HSE06 hybrid DFT gives Cu4S4Ti (I-42m, no. 121) a calculated minimum vertical gap between the valence and conduction bands of 2.77 eV. DFT (PBEsol) gives Ca3NTl (Pm-3m, no. 221) an E_f of -0.71 eV atom⁻¹. r²SCANh gives stannite copper zinc germanium sulfide a calculated minimum vertical gap between the valence and conduction bands of 1.53 eV, a density of 4.41 g/cm³ and an energy relative to competing phases of 5 meV/atom. As measured, Cu2ZnGeS4 (I-42m) has a band gap of 2.25 eV (stannite, 300 K, direct) and a density of 4.354 g/cm³ (stannite, 300 K, X-ray). r2SCAN meta-GGA gives C16OsSi15 (Cm, no. 8) an E_f of -0.15 eV atom⁻¹. r2SCAN meta-GGA predicts that AgCoHf4 (P4/mmm, no. 123) has a mean atomic volume of 19.1 Å³/atom. the study of doping limits (r²SCAN+rVV10, against HSE06's band edges) predicts that spinel cadmium indium sulfide has a CBM energy minus n-type Fermi-level pinning energy of -0.369 eV and a Fermi-level limit for hole doping, measured upward from the top of the valence band of 1.08 eV. r2SCAN meta-GGA gives AlLa3Ni3 (Cmcm, no. 63) a shear modulus of 7 GPa and an E of 22 GPa. r2SCAN meta-GGA gives N4SeZn3 (Pmn21, no. 31) a density of 5.96 g/cm³ and a cohesive energy per atom of 3.12 eV atom⁻¹. r2SCAN meta-GGA gives UCo6Ge6 (P6/mmm) an E_f of -0.10 eV atom⁻¹. r2SCAN meta-GGA predicts that Ba2CuIO2 (P21/m, no. 11) has a mean atomic volume of 28.5 Å³/atom. In the lab, it shows a volume of 28.10 Å³/atom (diffraction). r2SCAN meta-GGA gives Ge4IrNi3Y2(112) surface (P4mm, no. 99) a r2SCAN-calculated fluorine adsorption energy ΔE_F of -1.614 eV. HSE06 hybrid DFT predicts that Ba3La4O9 (R3, no. 146) has a calculated minimum vertical gap between the valence and conduction bands of 4.40 eV, a density of 5.87 g/cm³ and an energy relative to competing phases of 47 meV/atom.